{"compound": "As4GaIn2Sc", "space_group": "#156", "method": "DFT-PBEsol", "remark": "doubtful: the gap is so narrow that the bands may be inverted", "electron effective mass [m0]": 0.05}
{"compound": "Zn3CdSn2O8", "space_group": "Pm", "system": "-3.6% uniaxial strain along [001], other dimensions held", "method": "AM05", "calculated band gap Eg [eV]": 0.91}
{"compound": "wurtzite InN", "observed": "volume 15.39 Å³/atom (diffraction)", "method": "DFT-r2SCAN", "cell volume per atom [Å³ per atom]": 15.6}
{"compound": "CFe2Hf", "space_group": "#225", "method": "DFT-PBE", "remark": "doubtful", "density of electronic states g(E) within roughly 0.2 eV on either side of the Fermi level [states/eV per atom]": 0.095}
{"compound": "HfO8W3", "space_group": "#10", "method": "WC", "density of electronic states g(E) within roughly 0.4 eV on either side of the Fermi level [states/eV per atom]": 0.408}
{"compound": "AgBiO2", "space_group": "#166", "method": "optB88-vdW", "G_Hill [GPa]": 22.04, "Young's modulus (Voigt–Reuss–Hill average) [GPa]": 60.83, "second-order elastic constant C11 [GPa]": 111.4, "second-order elastic constant C12 [GPa]": 50.86, "second-order elastic constant C13 [GPa]": 72.07}
{"compound": "wurtzite AlSb", "space_group": "P63mc", "system": "-1% biaxial strain in the (11-20) plane", "observed": "unstrained AlSb (F-43m): volume 28.86 Å³/atom (diffraction)", "method": "SevenNet-l3i5 (machine-learned potential)", "cell volume per atom [Å³ per atom]": 30.0}
{"compound": "HfN3NbZr", "space_group": "#164", "system": "P-3m1 order with 0% unlike pairs", "method": "DFT-PBE", "cell volume per atom [Å³ per atom]": 11.5}